crystal & space group & case & functional & remark & result & measured \\
\hline
orthorhombic Ti3ZrC4 & Cmmm & with the lattice vectors of Ti3VC4 & OFR2 & - & calculated energy band gap 0.00 eV & - \\
tetragonal KNaCdSnS4 & I-4 & I-4 ordered phase, 33% dissimilar pairs & hybrid DFT (HSE06) & - & calculated energy band gap 1.24 eV & - \\
rhombohedral Cd2Zn3Ga3 & R32 & - & DFT (PBEsol) & - & lowest optical-branch frequency at the BZ center (negative for an imaginary mode) 37.61 1/cm & - \\
orthorhombic Sn3C4Si3 & Imm2 & - & DFT (r2SCAN) & - & calculated density 5.065 g/cm3; average nearest-neighbor distance ⟨d_NN⟩ 2.087 Å; a 3.112 Å; unit-cell parameter b 3.121 Å; c lattice constant 32.98 Å; mean distance between the carbon site and the 4 closest atoms 1.894 Å & - \\
triclinic AgC2Se2O6F6 & P-1 & - & PBEsol+D3(BJ) & - & electronic density of states near the Fermi level (within about 0.4 eV) 0.161 states/eV per atom & - \\
Na2YBiO4 & P2/m & - & OFR2 & - & volume 14.2 Å^3/atom & - \\
monoclinic TaFe2S4 & Cm & with the lattice vectors of VFe2S4 & BEEF-vdW & doubtful: the cells may be in different spin or electronic states, so their differences needn't come from the stated change & electronic density of states near the Fermi level (within about 0.2 eV) 0.562 states/eV per atom & - \\
MoZrSnSe6 & P312 & - & r2SCAN+rVV10 & - & formation energy per atom -0.74 eV/atom & - \\
CN2OSe2 & P212121 & at 2 GPa & PET-OMat-S+D3(BJ) (machine-learned potential) & - & volume 15.8 Å^3/atom & - \\
tetragonal BaLa5Te8 & I-4 & - & WC & doubtful: it includes the strain energy of another functional's geometry & formation energy per atom -1.66 eV/atom & - \\
rhombohedral ZrSiO4 & R-3m & - & DFT (r2SCAN) & - & volume 9.4 Å^3/atom & ZrSiO4 (I41/amd): volume 10.97 Å³/atom (diffraction) \\
triclinic C10H16N2Se2 & P-1 & at a pressure of 1 GPa & rVV10 & - & calculated energy band gap 2.46 eV & - \\
monoclinic AsFCl2 & Cm & at a pressure of 4 GPa & rev-vdW-DF2 & - & volume 20.4 Å^3/atom & - \\
monoclinic Cu4Zr2Te5S & Cm & under biaxial strain of +4.5% in the (001) plane & GW (G₀W₀@r2SCAN) & - & calculated smallest direct gap 0.929 eV & - \\
Au4Si & I-42m & - & DFT (r2SCAN) & - & formation energy per atom -0.02 eV/atom & - \\
CoPd2 & Immm & - & DFT (PBEsol) & - & lowest optical-branch frequency at the BZ center (negative for an imaginary mode) 136.3 1/cm & - \\
rhombohedral RbK4LiAs2 & R-3m & - & HLE16 & - & calculated energy band gap 1.32 eV & - \\
orthorhombic SnGe3S4 & Pmmm & - & hybrid DFT (HSE06) & doubtful: it includes the strain energy of another functional's geometry & formation energy per atom -0.14 eV/atom & - \\
trigonal CuAlF6 & P-3 & under biaxial strain of -2.4% in the (0001) plane, other dimensions fixed & DFT (PBEsol) & doubtful & max. atomic spin moment m_s 0.965 μ_B; elastic strain energy 4.535 meV per atom; average in-plane stress (σ_xx + σ_yy)/2 (tensile > 0) -2.195 GPa & - \\
monoclinic SbAsTe3 & P2_1/m & with the lattice vectors of BiAsTe3 & hybrid DFT (HSE06) & - & calculated energy band gap 0.54 eV & - \\
monoclinic TeAsBr & C2/m & - & PBEsol+D3(BJ) & doubtful: it includes the strain energy of another functional's geometry & formation energy per atom -0.31 eV/atom & - \\
MgSc2SiSe6 & R-3 & - & SevenNet-0 (machine-learned potential) & - & Hill shear modulus 18.78 GPa; modulus of elasticity (Hill average) 49.79 GPa; single-crystal elastic constant C11 68.67 GPa; single-crystal elastic constant C12 32.83 GPa; single-crystal elastic constant C13 33.66 GPa; single-crystal elastic constant C33 94.64 GPa & - \\
SrRuO3 & Pnma & - & hybrid DFT (HSE06) & - & formation energy per atom -1.86 eV/atom & - \\
hexagonal Cu2VGaO4 & P-6m2 & with the lattice vectors of Cu2AlGaO4 & hybrid DFT (HSE06) & - & magnetization M 0.25 μB/atom & - \\
orthorhombic CaPdAg & Imma & - & SevenNet-0 (machine-learned potential) & - & bulk modulus B_0 76 GPa & - \\
monoclinic Ca3V2O8 & C2/m & -0.75% [010] uniaxial strain & PET-OMat-S (machine-learned potential) & - & elastic strain energy 0.262 meV per atom; uniaxial stress σ (positive in tension) -0.790 GPa & - \\
tetragonal Ba2CdPb7 & P-4m2 & with the lattice vectors of Ba2CdIn7 & DFT (r2SCAN) & - & average nearest-neighbor distance ⟨d_NN⟩ 3.070 Å; average distance from the Pb site to its first coordination shell 2.956 Å & - \\
orthorhombic Ba3CdO4 & Cmmm & - & hybrid DFT (HSE06) & - & average electron effective mass 0.35 m₀ & - \\
orthorhombic TaTi3C2V2 & Pmm2 & - & PET-OMat-S (machine-learned potential) & - & lowest optical-branch frequency at the BZ center (negative for an imaginary mode) -74.01 1/cm & - \\
cubic Zn4GeSb3 & Pm-3m & with the lattice vectors of Au4GeSb3 & GAM & - & bulk modulus B_0 28 GPa & - \\
monoclinic In3GaS4Te2 & Cm & - & PET-OMat-S (machine-learned potential) & - & bulk modulus B_0 17 GPa & - \\
In2BiSb & P21/m & +1.5% biaxial strain in the (100) plane, other dimensions held & DFT (r2SCAN) & doubtful: it relaxed to a cell whose proportions differ from the given one's by over 8% & calculated energy band gap 0.00 eV & - \\